{"compound": "orthorhombic K3SbS4", "method": "RPBE", "remark": "without LO-TO splitting", "highest-frequency Γ mode without LO–TO splitting [cm-1]": 357, "experimental value": "highest zone-centre phonon = 390 cm⁻¹ (powder, Raman)"}
{"compound": "alpha-Mg", "method": "r²SCAN", "remark": "without LO-TO splitting", "highest-frequency Γ mode without LO–TO splitting [cm-1]": 264, "experimental value": "highest zone-centre phonon = 241 cm⁻¹ (hcp, 290 K, Γ3+ mode, from force-constant fit to measured phonon data)"}